ordered Sc1.5Ga0.5YN3 in #156, lattice fixed to that of Sc3In2GaN6; PBEsol; computed band gap: 1.90 eV
Ir6RuTi in #123; LDA (VWN); computed band gap: 0.00 eV
NiHf3N in #63; r2SCAN; average volume per atom: 15.5 Å3/atom
In4N2PAs in #6, +2.25% [010]/[001] shear strain; LDA; near-Fermi-level density of states (DOS, window half-width ≈ 0.2 eV): 0.156 states/eV per atom; strain energy Es: 1.042 meV per atom; shearing stress: 0.690 GPa
ordered Zr2Si0.5Sn0.5 in #97; r2SCAN; e-ph resistivity at 300 K (I ∥ ab): 38.05 μΩ-cm; phonon-limited resistivity along the c axis at 300 K: 17.73 μΩ-cm; EPC constant λ: 0.234; electron MFP at 300 K: 8.624 nm
Al2InAsSb2 in #156, lattice fixed to that of InGa2AsSb2; BEEF-vdW; computed band gap: 0.00 eV
Al3Ti2 in #43; HSE06; computed band gap: 0.00 eV
CoMnLaP2 in #119; HSE06 (remark: without LO-TO splitting); highest phonon wavenumber at q = 0 (without LO–TO splitting): 433 cm-1
rock-salt AlN, -1% isotropic strain within the (111) plane; MEAM (force field); average volume per atom: 8.4 Å3/atom; vs lab value: unstrained AlN (P63mc): volume 10.43 Å³/atom (diffraction)
ordered Mg0.25Zn0.75ZrRh in #107, uniaxial strain ∥ [001]: -2.4%; PBEsol; lowest zone-center optical phonon frequency (negative if imaginary): 49.91 cm-1
SnPbBa2Se3S in #6, uniaxial strain ∥ [001]: -1%; PBEsol (remark: doubtful); minimum first-shell distance around Se: 2.931 Å
4H-GaSe, uniaxial strain ∥ [11-20]: -2%; evGW0@r2SCAN; computed band gap: 1.95 eV; vs lab value: GaSe (P63mc): band gap 3.5 eV (film, 1 layer, 77 K, scanning tunnelling spectroscopy)
SnInLaY in #216; HSE06; ΔEf: -0.64 eV/atom
NbAlO4 in #65; SCAN+rVV10; average volume per atom: 10.2 Å3/atom
Pd5In in P4/mmm; LDA; near-Fermi-level density of states (DOS, window half-width ≈ 0.2 eV): 0.952 states/eV per atom
ordered Cs0.5Na0.5CdP in #164; r2SCAN; directionally averaged lattice thermal conductivity κL at 300 K: 0.850 W/mK; lattice thermal conductivity perpendicular to the c axis at 300 K: 1.072 W/mK; lattice contribution to the c-axis thermal conductivity at 300 K: 0.406 W/mK; lattice thermal conductivity (κxx + κyy + κzz)/3 at 300 K with one isotope per element: 0.852 W/mK
ordered Mg0.4Cd0.6Se0.6S0.4 in #8; PBEsol; orientationally averaged electronic relative permittivity εr,∞: 5.893; directionally averaged long-wavelength refractive index: 2.427
GaAuMgSe3 in #8; PET-MAD-S 1.6 (machine-learned potential); G_VRH: 15.00 GPa; VRH-averaged elastic modulus E: 40.81 GPa; VRH Poisson's ratio: 0.360; speed of sound (longitudinal, polycrystalline): 3.440 km/s; shear sound speed (polycrystalline): 1.609 km/s; θD from the mean sound velocity: 183.9 K
BaScSn in P4/nmm; PBEsol; electron-phonon resistivity at 300 K: 83.9 μΩ-cm
FrBe2BO3F2 in R32, +1% biaxial strain in the (0001) plane; r2SCAN; εs: 5.2
ordered Zr0.5Ti2.5Sn in #139; PBEsol (remark: doubtful: the cell and its end members may not have kept one structure); mixing enthalpy with respect to Pm-3m Ti3Sn and Pm-3m Zr3Sn: 16.31 meV per atom
ordered CuGa0.5Al0.5S1.5Se0.5 in #1; r2SCAN; conduction-band effective mass: 0.20 m_e
Sb3Al2N5 in #119, lattice fixed to that of In3Al2N5; HSE06; near-Fermi-level density of states (DOS, window half-width ≈ 0.2 eV): 0.268 states/eV per atom
ZnWO4 in P2/c, +2% uniaxial strain along [010], other dimensions held; r2SCAN (remark: without LO-TO splitting); highest phonon wavenumber at q = 0 (without LO–TO splitting): 891 cm-1; vs lab value: unstrained ZnWO4 (wolframite, monoclinic, P2/c): highest zone-centre phonon 908 cm⁻¹ (powder, 300 K, Raman scattering)
Ga2IrRu in #225; vdW-DF-C09; near-Fermi-level density of states (DOS, window half-width ≈ 0.2 eV): 0.342 states/eV per atom
alpha-Ga2O3 in R-3c; RS-DDH; computed min. direct gap: 5.599 eV; vs lab value: smallest direct gap 5.3 eV (α (corundum))
MgO2 in #205; HSE06+BSE; Eb (lowest direct exciton): 3.944 eV; energy of the lowest optically active exciton: 5.390 eV
Ca3Tl3SeS2Cl3 in Cm, +1% uniaxial strain along [100]; HSE06; computed band gap: 3.24 eV
CuNiPdHf in #47; PBEsol; shear sound speed (polycrystalline): 2.051 km/s; θD from the mean sound velocity: 285.4 K
Zn3BeSe2STe in #8; PBEsol; shear sound speed (polycrystalline): 2.528 km/s; θD from the mean sound velocity: 302.5 K
Pd2CuAl in I4/mmm; HSE06; ΔEf: -0.79 eV/atom
Rh2Zn2InScO8 in #12; vdW-DF2; conduction-band effective mass: 0.59 m_e